First-principles data

Compound; Symmetry; Functional; Result; observed
cobalt triantimonide skutterudite; -; RPBE; "second-order elastic constant C33 170 GPa; second-order elastic constant C44 47.7 GPa; second-order elastic constant C66 47.7 GPa"; -
Hf2Au; I4/mmm; B3LYP; "cell parameter a 3.267 Å; unit-cell parameter c 11.885 Å"; a = 3.231, c = 11.606 Å (X-ray powder diffraction)
Y3Ga5O12; Ia-3d; BEEF-vdW; "P-wave velocity 6.80 km/s; transverse sound velocity 3.80 km/s; θD 549 K"; Debye temperature = 584 K (garnet, single crystal, from elastic constants, from measured elastic constants, Brillouin scattering)
zabuyelite (Li2CO3); C2/c; DFT (r2SCAN); "cell parameter a 8.326 Å; unit-cell edge length b 4.980 Å; unit-cell parameter c 6.145 Å; angle between the a and c axes 114.30 deg"; a = 8.345, b = 4.975, c = 6.16 Å (4 K, neutron powder diffraction, on the paper's own axes)